Formula & Symmetry & Functional & Result & experiment \\
\hline
Fe3Co4As & Im-3m & r2SCAN meta-GGA & largest atomic moment 3.15 μB; magnetisation 2.02 T; size of the spin polarisation at Fermi level 26 %; lead of parallel spins over the best other order 279 meV per magnetic atom & - \\
Ca2CdSb2 & Pnma & DFT (PBE) & volume 30.2 Å³ per atom & volume = 29.25 Å³/atom (120 K, diffraction) \\
Eu2GeO4 & P21 & r2SCAN meta-GGA & net magnetic moment 2.00 μB per atom & - \\
KNaCu4P2 & R3m & HSE06 hybrid DFT & theoretical least direct gap 1.85 eV; density 3.24 g/cm³; energy above competing phases 48 meV/atom & - \\